Calculated properties

1. ordered Mg₀.₅Cd₀.₅Te (space group #160), +0.75% (0001) biaxial strain: GGA-PBE hole mass (harmonic mean over directions) 0.260 m_e
2. Hf2CoNi3Si4 (space group C222): RPBE density of states within about 0.2 eV of the Fermi level 0.535 states/eV per atom, spin polarisation near the Fermi level 4.18 %, largest spin moment on one atom 0.602 μB
3. Mg₂Sb₂Sr (space group #164): GGA-PBEsol calculated smallest direct gap 1.491 eV
4. ordered Al₀.₂₅In₀.₇₅As (space group #215), using the AlGa₃As₄ cell parameters: DFT-LDA lowest optical phonon at the zone centre (negative if imaginary) -32.14 cm⁻¹
5. Co₂NiSi₆ (space group #164): r2SCAN meta-GGA (remark: without LO-TO splitting) highest zone-center phonon 418 cm⁻¹
6. CoCuFePd (space group #47): GGA-PBE magnetic moment 1.2 μB per atom
7. ErNi₂Si₂ (space group #139), +1.5% (100) biaxial strain: GGA-PBEsol (remark: doubtful) energy relative to the unstrained cell 4.560 meV/atom
8. O₆PbSrTi₂ (space group #25): revTPSS (remark: doubtful) hole mass (harmonic mean over directions) 0.946 m_e
9. Ba₂O₆SnTi (space group #123), at 8 GPa: GGA-PBE electron effective mass 0.40 electron masses
10. ordered MoSe₁.₅Te₀.₅ (space group #156), +1% (0001) biaxial strain, out-of-plane dimension fixed: GW (G0W0@PBE) calculated band gap 1.0 eV; vs experimental value: MoSe1.5Te0.5 (alloy, P63/mmc): optical gap = 1.42 eV (1 layer, photoluminescence peak)
11. Pb2ZrHfO6 (space group Fm-3m): GGA-PBE electron effective mass 0.26 electron masses
12. BiFeO₈Ta₂ (space group #8): GGA-PBEsol calculated band gap 0.1 eV
13. 4H-SiC (space group P63mc), +0.5% biaxial strain in the (0001) plane: HSE06@PBE calculated smallest direct gap 4.435 eV; vs experimental value: unstrained SiC (cubic, F-43m): smallest direct gap = 6.0 eV (300 K)
14. Cl₆PtRb₂ (space group #225), using the K₂PtCl₆ cell parameters: GGA-PBE calculated band gap 1.7 eV
15. Sb4Al2P3As3 (space group P3m1): GGA-PBE formation energy 0.0 eV per atom
16. ordered GaTe₀.₂₅Se₀.₇₅ (space group #156): PBE+D4 hole mass (harmonic mean over directions) 0.145 m_e